Computed values

Compound & Symmetry & System & Functional & Remark & Electron work function [eV] & experiment \\
\hline
V3B4 & Immm & (100) surface, 7.4 Å film & GGA-PBE & - & 4.5 & - \\
PtBi2 & P31m & (10-10) surface, 11.6 Å film & r²SCAN+SOC & - & 4.0 & - \\
RuIr & - & (110) film, about 8 Å thick ({100} on the underlying cubic axes), with Ni for the outermost Ir & GGA-PBE & - & 4.5 & - \\
W2GeSi3 (010) & Amm2 & slab thickness = 9.1 Å & rev-vdW-DF2 & - & 4.6 & - \\
HfSTe & P3m1 & free-standing 2D crystal, layer count 2 & PBE+D3(BJ) & doubtful & 4.6 & - \\
2H-tantalum disulfide & - & free-standing 2D crystal, layer count 5 & PBE+D3(BJ) & - & 6.0 & TaS2 (P63/mmc): work function 5.6 eV \\
Pd2Ga (001) & Pnma & slab thickness = 3.9 Å & GGA-PBEsol & - & 4.7 & - \\
HfZr & - & film, in (11-20) orientation,, thickness ~10 Å, Mg replacing the outermost Hf atoms & r²SCAN+SOC & - & 3.3 & - \\